DFT results

We ran AM05 on Hf5C4O (R-3m) (-3% uniaxial strain along [11-20]) and found that its density of states within about 0.2 eV of the Fermi level is 0.278 states/eV per atom.
We ran PET-OMat-S (machine-learned potential) on Cd2Mg2SSe2Te (Amm2, orthorhombic) and found that its energy of formation is -0.86 eV/atom.
We ran TASK on As4CdMgSi2 (Aem2, orthorhombic) (remark: doubtful: the gap is so narrow that the bands may be inverted) and found that its mean electron mass is 0.17 m_e.
We ran DFT (r2SCAN) on Cd2GeSiN4 (I-42m) (-1.5% biaxial strain in the (001) plane) and found that its hole mass (harmonic mean over directions) is 1.359 m_e, its energy relative to the unstrained cell is 5.228 meV/atom and its mean in-plane stress, positive in tension is -4.388 GPa.
We ran SevenNet-l3i5 (machine-learned potential) on magnesium phosphide (Mg3P2) (C2/m, monoclinic) and found that its shear modulus (Hill average) is 24.75 GPa, its Young's modulus (Hill average) is 65.70 GPa, its Poisson's ratio (Hill average) is 0.327, its longitudinal speed of sound in a polycrystal is 6.593 km/s, its transverse speed of sound in a polycrystal is 3.340 km/s and its elastic Debye temperature is 409.3 K.
When C12H10Br2ZnN2O4 (P-1, triclinic) is calculated with r²SCAN+D3(BJ), the mean electron mass is 2.50 m_e.
When BaNbB4 (P6/mmm) is calculated with DFT-PBEsol, the lowest optical phonon at the zone centre (negative if imaginary) is 112.0 cm⁻¹.
Experimentally, ZnP2 (black modification (type 2)) at ambient pressure has a band gap of 1.6 eV (single crystal, 2 K, from C exciton series, E parallel to c). When zinc diphosphide (ZnP2) (Pna21, orthorhombic) (at 10 GPa) is calculated with hybrid DFT (HSE06), the theoretical band gap is 2.10 eV.
We ran MACE-MPA-0 (machine-learned potential) on CdMg2O7Zn4 (R3m, rhombohedral) (-4.5% uniaxial strain along [0001]) and found that its volume is 12.7 Å³/atom.
When Ba2HfO4 (I4/mmm) is calculated with DFT-PBEsol, the bulk modulus is 121 GPa.
Experimentally, unstrained Cu2CoSnS4 (I-42m) has a volume of 19.63 Å³/atom (diffraction). When Cu2CoSnS4 (Fmm2) (-2% uniaxial strain along [010]) is calculated with DFT-PBEsol, the volume is 18.5 Å³/atom.
When AlRhRuTi (F-43m, cubic) (+1.2% biaxial strain in the (110) plane) is calculated with DFT (LDA), the volume is 13.6 Å³/atom.
We ran WC on Co4GaRu3 (P4/mmm, tetragonal) (on the lattice of Fe3Co4Ga) and found that its net moment is 0.86 μB/atom.
We ran MACE-MPA-0 (machine-learned potential) on Al2Au6Cu (C2/m, monoclinic) (+2.4% biaxial strain in the (001) plane) and found that its volume is 17.3 Å³/atom.
When Al2In3PSb4 (Cm, monoclinic) is calculated with hybrid DFT (HSE06), the energy of formation is -0.27 eV/atom.
We ran DFT (r2SCAN) on In4IrSc5 (P4/mmm, tetragonal) and found that its lattice constant a is 3.212 Å, its lattice constant c is 20.60 Å, its density is 6.848 g/cm³ and its mean distance to the nearest neighbour is 3.020 Å.
When ZrTi2WC4 (C2/m) is calculated with r²SCAN+D3(BJ)+SOC, the energy of formation is -0.80 eV/atom.
We ran WC on bcc molybdenum and found that its density of states within about 0.2 eV of the Fermi level is 0.628 states/eV per atom and its mean Fermi velocity is 7.852 10⁵ m/s.
When CrIS (Pmmn, orthorhombic) is calculated with HSE12, the largest spin moment on one atom is 3.096 μB.
We ran r²SCAN+rVV10 on Ni2Te6V (C2/m, monoclinic) and found that its lattice constant a is 12.45 Å, its lattice constant b is 3.745 Å, its lattice constant c is 10.75 Å, its density is 6.840 g/cm³, its mean distance to the nearest neighbour is 2.574 Å and its β of the conventional cell is 115.1 °.
We ran DFT-PBEsol on Mo2Nb3Ru (Cmmm, orthorhombic) (-1.5% biaxial strain in the (001) plane) and found that its volume is 15.7 Å³/atom.
We ran PET-OMAD-S (machine-learned potential) on Sn2Cd3Se2Te3 (Imm2) and found that its volume is 26.5 Å³/atom.
We ran DFT (r2SCAN) on CsGd4Rb3Te8 (R-3m, rhombohedral) and found that its elastic Debye temperature is 173.5 K.
When Zr5W4 (I4/mmm) is calculated with BEEF-vdW, the density of states within about 0.2 eV of the Fermi level is 1.150 states/eV per atom.